{"compound": "Ta2NbWS8", "space_group": "P2/m, #10", "method": "PET-MAD-S 1.6 (machine-learned potential)", "remark": "without LO-TO splitting", "highest phonon wavenumber at q = 0 (without LO–TO splitting) [cm-1]": 449}
{"compound": "Nb3Pb", "space_group": "Pm-3m, #221", "experiment": "Nb3Pb (Pm-3n): volume 18.96 Å³/atom (diffraction)", "method": "PBEsol", "V/N [A^3/atom]": 18.6}
{"compound": "Ta2WVP4", "space_group": "P3m1, #156", "method": "SevenNet-l3i5 (machine-learned potential)", "lowest zone-centre optic mode frequency (negative when imaginary) [cm-1]": 80.75}
{"compound": "Cu2NF", "space_group": "P-4m2, #115", "method": "PET-MAD-S 1.6 (machine-learned potential)", "lowest zone-centre optic mode frequency (negative when imaginary) [cm-1]": 45.29}